DFT results

Ge2Si in C2/m, (100) surface, 17.8 Å film, hydrogen-capped | LDA | VBM depth below vacuum: 4.31 eV
(11-20) ordered Ge0.5Sn0.5S0.5Se0.5 surface in R3m, 8.0 Å thick film | LDA | VBM depth below vacuum: 4.89 eV
NaHS in P21/m, (100) surface, 11.3 Å film | PBEsol | VBM depth below vacuum: 4.98 eV
1T-HfS2 in P-3m1, sheet, 2 layers | PBE | VBM depth below vacuum: 6.35 eV
CsCl-type CsH in Pm-3m, (110) surface, 16.3 Å film | HSE06 | VBM depth below vacuum: 3.47 eV
coloradoite (mercuric telluride), (110) slab, 9.2 Å thick film | PBEsol | VBM depth below vacuum: 4.90 eV; vs experimental value: HgTe (F-43m): ionisation energy 5.5 eV (photoelectric threshold)
(010) Zn3SSeTe surface in Cm, 4.1 Å thick film | PBE | VBM depth below vacuum: 5.77 eV
(10-10) hexagonal indium(III) nitride surface, 15.3 Å thick film | PBEsol | VBM depth below vacuum: 5.19 eV
(100) ordered Sn0.5Ge0.5O2 surface in Pmn2_1, 4.6 Å thick film | HSE06@PBE | VBM depth below vacuum: 8.16 eV
ordered Sn0.25Ge0.75S0.5Se0.5 in Pm, atomically thin sheet, 1-layer | rVV10 (remark: doubtful) | VBM depth below vacuum: 4.92 eV
ordered GaTe0.25Se0.5S0.25 in P2/m, atomically thin sheet, 1-layer | PBE+D4 (remark: doubtful) | VBM depth below vacuum: 5.53 eV
GeSiO4 in Cmmm, (010) surface, 12.3 Å film | PBE | VBM depth below vacuum: 7.93 eV
rock-salt CaSe in Fm-3m, (001) surface, 14.7 Å film | PBEsol | VBM depth below vacuum: 4.77 eV
CaH4CdO4 in P2/m, atomically thin sheet, 2 layers thick | revPBE+D3(BJ) | VBM depth below vacuum: 4.51 eV
W2SSe3 in P21/m, sheet, 2 layers | HSE06@PBE | VBM depth below vacuum: 5.42 eV
germanium phosphide (GeP), neutral V_Ge center (site 3 of 3) in a sheet, 36-atom supercell | HSE06 (remark: doubtful) | VBM depth below vacuum: 5.52 eV
potassium fluorosilicate (K2SiF6), (110)-oriented film, thickness ~12 Å, Br replacing the outermost F atoms | PBE | VBM depth below vacuum: 4.07 eV
Cd3S2Se in Imm2, (010) surface, 6.3 Å film | optB86b-vdW | VBM depth below vacuum: 5.79 eV
AlNbN2Br2 in Pm, sheet, 1 layer | PBE+D3(BJ) | VBM depth below vacuum: 5.50 eV
(100) BaZnAsF surface in P4/nmm, 8.4 Å thick film | PBEsol | VBM depth below vacuum: 3.62 eV
(110) Cs2PdF6 surface in Fm-3m, 6.3 Å thick film | PBEsol | VBM depth below vacuum: 7.09 eV
γ-gallium(II) selenide, atomically thin sheet, 3 layers thick | r2SCAN+D4 | VBM depth below vacuum: 5.57 eV; vs experimental value: GaSe (P-6m2): ionisation energy 5.4 eV (ultraviolet photoemission in ultrahigh vacuum)
(110) ordered Sc0.6In0.2Al0.2N surface in I4mm, 4.4 Å thick film | PBEsol | VBM depth below vacuum: 3.83 eV
ordered GaTe0.5Se0.5 in Cm, atomically thin sheet, 3 layers thick | PBE+D3 (remark: doubtful) | VBM depth below vacuum: 4.51 eV